Computed values

We ran vdW-DF-cx on the (100) surface of ZrO2 in P42/nmc (9.1 Å film) and found that its ionization energy is 5.2 eV.

When Ag in Fm-3m is calculated with revPBE, the density of states within about 0.4 eV of the Fermi level is 0.296 states/eV per atom.

We ran LAK on trigonal Be₂YTaSi₂ in #164 and found that its density of states within about 0.4 eV of the Fermi level is 0.191 states/eV per atom.

We ran SevenNet-l3i5 (machine-learned potential) on neutral He in an interstitial position in tetragonal sodium octafluoroprotactinate(V) (Na₃PaF₈) in #139 (24 atoms per supercell, pure elements as reference) and found that its formation energy is 0.3 eV.

When a neutral native Ga interstitial in triclinic InGa₂As₃ in #1 (24 atoms per supercell, pure elements as reference) is calculated with r2SCAN meta-GGA (remark: doubtful), the formation energy is 2.9 eV.

We ran r2SCAN meta-GGA on a (112̄0) slab of rhombohedral GaSbP₆ in #160 (10.9 Å thick layer) and found that its work function is 4.8 eV.

When the (001) surface of ZrSi2 in Cmcm (9.2 Å film) is calculated with r2SCAN meta-GGA, the work function is 4.4 eV. As measured, ZrSi2 (Cmcm) has a work function of 3.95 eV.

When the (100) surface of SnSi2C3 in Imm2 (6.5 Å film) is calculated with DFT-LDA, the ionization energy is 5.3 eV.

When substitutional N on the O site (next to 4 Mg and 2 Zn) in tetragonal ordered Mg₀.₅Zn₀.₅O in #123 (1 out of 16) is calculated with HSE06 hybrid DFT, the computed widest gap near the Fermi level is 1.880 eV, the computed gap between filled and empty levels is 1.028 eV, the net spin moment of the cell is 1 μB and the largest spin moment on one atom is 0.432 μB. When Mg0.5Zn0.5O (alloy) is measured, the band gap is 4.5 eV (film).

We ran HSE06 hybrid DFT on trigonal ordered CdS₀.₅Se₀.₅ in #156 and found that its computed smallest direct gap is 1.784 eV.

When a sheet of TaSnSe4 in P2/m (1 layer) is calculated with DFT-LDA, the work function is 5.5 eV.

When a (110) slab of cubic FeW₃ in #225 (8.7 Å thick layer) is calculated with DFT (PBEsol), the density of states within about 0.2 eV of the Fermi level is 1.036 states/eV per atom, the spin polarisation near the Fermi level is 1.20 % and the largest spin moment on one atom is 1.978 μB.

We ran PBE+D3(BJ) on monoclinic ordered Sb₂Se₀.₅Te₂.₅ in #8 and found that its hole mass (harmonic mean over directions) is 0.219 m_e.

We ran DFT (PBE) on VFeSb in F-43m and found that its lattice constant a is 5.795 Å, its density is 7.801 g/cm³, its mean distance to the nearest neighbour is 2.509 Å and its shortest distance between two atoms is 2.509 Å. When it is measured, a = 5.83 Å (half-Heusler).

When a (100) slab of orthorhombic ordered PtGe₀.₅Si₀.₅ in #31 (5.4 Å thick layer) is calculated with DFT (PBE) (remark: doubtful: it includes the strain energy of another functional's geometry), the surface energy is 1.4 J/m².

We ran DFT-LDA on a neutral Nb interstitial in NbWTe4 in P-6m2 (24-atom cell) and found that its density of states within about 0.4 eV of the Fermi level is 0.500 states/eV per atom.

When a (101̄0) slab of 2H-silicon carbide (8.0 Å layer with hydrogen surface passivation) is calculated with HSE06 hybrid DFT, the computed smallest direct gap is 4.256 eV. Experimentally, bulk SiC (cubic, F-43m) has a smallest direct gap of 6.0 eV (300 K).

We ran DFT (PBE) on a (112̄0) slab of rhombohedral LiCuHBr in #160 (5.6 Å thick layer) and found that its distance between the film's outermost nuclei is 4.157 Å and its shortest distance between two atoms is 1.551 Å.

We ran DFT (PBEsol) on rutile molybdenum dioxide in #136 and found that its volume is 11 Å³ per atom. When MoO2 (P42/mnm) is measured, the volume is 11.02 Å³/atom (diffraction).

We ran DFT (PBE) on rutile vanadium dioxide in #136 and found that its volume is 10 Å³ per atom. When VO2 (P42/mnm) is measured, the volume is 9.77 Å³/atom (diffraction).

We ran DFT (PBE) on tetragonal WMoGeSi₃ in #99 and found that its density of states within about 0.2 eV of the Fermi level is 0.124 states/eV per atom.

We ran PET-OMAD-S (machine-learned potential) on orthorhombic NbMo₂ in #69 and found that its formation energy is 0.0 eV per atom.

When the (010) surface of NaLiS2 in C2/m (6.9 Å film) is calculated with DFT (PBE) (remark: doubtful: it includes the strain energy of another functional's geometry), the surface energy is 0.4 J/m².

We ran DFT (PBE) on a thin film exposing the (100) face of MoPt (thickness ≈ 11 Å, indexed as {0001} in the underlying hexagonal cell, Co substituted for the outermost Mo) and found that its magnetic moment is 0.4 μB per atom.